DFT results

Q: What does CHGNet 0.3.0+D3(BJ) (machine-learned potential) give for ordered W0.75Mo0.25S2 (space group P-6m2, hexagonal) (-0.5% uniaxial strain along [1-100]) (remark: without LO-TO splitting)?
A: The ω_max(Γ) is 424 cm^-1.

Q: What does EAM (force field) give for Ni2AuPt3Fe2 (space group Pmm2, orthorhombic) (remark: without LO-TO splitting)?
A: The ω_max(Γ) is 239 cm^-1.

Task: estimate the DFT (PBE) result for cobalt carbonate (space group R-3c, rhombohedral) (+1.5% uniaxial strain along [0001]) (remark: without LO-TO splitting).
Answer: ω_max(Γ) 1335 cm^-1

Task: estimate the PET-MAD-S 1.6 (machine-learned potential) result for Li4AuInSn2 (space group R-3m) (remark: without LO-TO splitting).
Answer: ω_max(Γ) 358 cm^-1

In experiments on SnO2 (P42/mnm), the highest zone-centre phonon is 777 cm⁻¹ (rutile, single crystal, B2g mode).
Task: estimate the DFT (PBE) result for cassiterite (tin dioxide) (remark: without LO-TO splitting).
Answer: ω_max(Γ) 707 cm^-1

Q: What does DFT (PBE) give for Zn2Mg6PN (space group P4/mmm, tetragonal) (remark: without LO-TO splitting)?
A: The ω_max(Γ) is 641 cm^-1.

Q: What does PBE+D3(BJ) give for ZrSSe (space group P3m1, trigonal) (remark: without LO-TO splitting)?
A: The ω_max(Γ) is 309 cm^-1.

Task: estimate the DFT (PBEsol) result for CuKH3 (space group I4/mcm, tetragonal) (+1.2% uniaxial strain along [110]) (remark: doubtful: the cells may differ in a second way, such as a distortion that only some of them made, so their differences needn't come from the stated change; without LO-TO splitting).
Answer: ω_max(Γ) 1508 cm^-1

In experiments on AlN (F-43m), the highest zone-centre phonon is 646 cm⁻¹ (film, infrared spectroscopic ellipsometry).
Task: estimate the DFT (PBEsol) result for w-aluminum nitride (+1% biaxial strain in the (0001) plane) (remark: without LO-TO splitting).
Answer: ω_max(Γ) 707 cm^-1

Task: estimate the MACE-MPA-0 (machine-learned potential) result for CuZn2O3 (space group P63mc) (remark: without LO-TO splitting).
Answer: ω_max(Γ) 469 cm^-1

Q: What does SevenNet-l3i5 (machine-learned potential) give for Sn2KCsBr6 (space group P4/mmm, tetragonal) (remark: without LO-TO splitting)?
A: The ω_max(Γ) is 147 cm^-1.

Task: estimate the DFT (PBEsol) result for CdCu (space group Pm-3m, cubic) (+0.5% biaxial strain in the (001) plane) (remark: without LO-TO splitting).
Answer: ω_max(Γ) 168 cm^-1

Task: estimate the DFT (PBE) result for ordered AlP0.5Sb0.5 (space group P-4m2, tetragonal) (+2.4% uniaxial strain along [100], other dimensions held) (remark: without LO-TO splitting).
Answer: ω_max(Γ) 366 cm^-1

Task: estimate the DFT (PBEsol) result for Ru2MoTi (space group P4/mmm, tetragonal) (remark: without LO-TO splitting).
Answer: ω_max(Γ) 283 cm^-1

Q: What does DFT (PBEsol) give for InYN2 (space group R-3m, rhombohedral) (on the lattice of ScInN2) (remark: without LO-TO splitting)?
A: The ω_max(Γ) is 636 cm^-1.

Experiment gives unstrained GaN (F-43m) a highest zone-centre phonon of 552 cm⁻¹.
Q: What does PET-OMAD-S (machine-learned potential) give for zinc-blende GaN (space group F-43m) (+2.4% uniaxial strain along [001], other dimensions held) (remark: without LO-TO splitting)?
A: The ω_max(Γ) is 514 cm^-1.